1. Sn4SSeTe2 (space group #10), constrained to the Ge4SSeTe2 lattice: GGA-PBE average nearest-neighbor distance 2.836 angstrom, mean distance d_avg of the 6 nearest atoms from the Sn site 2.896 angstrom
2. M'-YTaO4, under biaxial strain of -1% in the (010) plane: GGA-PBE mean atomic volume 12.5 A^3/atom [experiment: unstrained YTaO4 (P2/c): volume = 12.25 Å³/atom (diffraction)]
3. HfSiC2 (space group R3m): rSCAN (remark: doubtful) direction-averaged hole mass mh (harmonic mean) 1.322 m_0
4. anhydrite (CaSO4) (space group #63), under biaxial strain of -0.8% in the (001) plane: GGA-PBEsol static k value 6.9 [experiment: unstrained CaSO4 (anhydrite, Cmcm): static permittivity = 6.5 (at 1 MHz)]
5. NbMoS3Se (space group #156): LDA electronic density of states near the Fermi level (within about 0.2 eV) 0.456 states/eV per atom
6. silver subfluoride (Ag2F): GGA-PBEsol elastic constant C33 245.5 GPa, elastic constant C44 30.99 GPa, ν (Hill average) 0.382, aggregate compressional wave velocity VP 4.122 km s⁻¹, S-wave velocity of the polycrystalline material 1.804 km s⁻¹, elastic-constant Debye temperature TD 249.6 K
7. InGaN2 (space group P3m1), +2.4% uniaxial strain along [0001]: MS2 calculated minimum vertical band gap 0.178 eV [experiment: In0.5Ga0.5N (alloy, wurtzite, P63mc): band gap = 1.75 eV (film, 295 K, optical absorption)]
8. VSnTe4 (space group P-3m1): PBE+D3(BJ) mean atomic volume 27.2 A^3/atom
9. Ga3Al3As5Sb (space group #8), under biaxial strain of -1% in the (001) plane: r²SCAN mean atomic volume 23.5 A^3/atom
10. Cd3HgSTe3 (space group #44): LDA ΔHf -0.35 eV/atom
11. TiSiC2 (space group #160), uniaxial strain ε = +1.6% along [0001]: r2SCAN+D3(BJ)-ATM (remark: without LO-TO splitting) highest-frequency Γ mode without LO–TO splitting 756 1/cm
12. PbZrO3 (space group #38), uniaxial strain ε = -1.6% along [100]: r²SCAN direction-averaged hole mass mh (harmonic mean) 0.603 m_0